Pb2TiSnO6 (Pmm2)
functional: PBEsol
directional harmonic mean hole mass ⟨1/mh*⟩⁻¹: 0.597 m_0

orthorhombic Ag5Cl2PS4 (Amm2), [001] axis strained uniaxially by +3%
functional: PBEsol
atomic volume: 21 A^3/atom
observed: unstrained Ag5Cl2PS4 (Amm2): volume = 21.53 Å³/atom (diffraction)

orthorhombic Mn2Ni5Pt (Pmmm), [100] axis strained uniaxially by +1%
functional: PET-OMat-S (machine-learned potential)
atomic volume: 12 A^3/atom

hexagonal Cl2KPPb2 (P-6m2), under 2 GPa pressure
functional: PBEsol
unit-cell edge length a: 4.020 Å
unit-cell parameter c: 11.40 Å
mass per unit volume: 5.779 g/cm3
average nearest-neighbor distance: 2.936 Å

orthorhombic Mg2Na2SeSi (Pmm2)
functional: PW91
atomic volume: 28 A^3/atom

triclinic ordered Hf0.25Zr0.75S2 (P1)
functional: HSE06@PBE
calculated minimum vertical band gap: 2.019 eV

rhombohedral ordered AgCl0.5I0.5 (R-3m)
functional: PET-OMat-S (machine-learned potential)
Hill shear modulus: 7.80 GPa
polycrystalline Young's modulus (Hill): 21.90 GPa
C11: 53.27 GPa
C12: 36.20 GPa
C13: 30.37 GPa
C33: 47.32 GPa

zinc-blende CGe
functional: PBEsol
mass per unit volume: 5.914 g/cm3
average nearest-neighbor distance: 1.976 Å
unit-cell edge length a: 4.564 Å
shortest Ge nearest-neighbor distance: 1.976 Å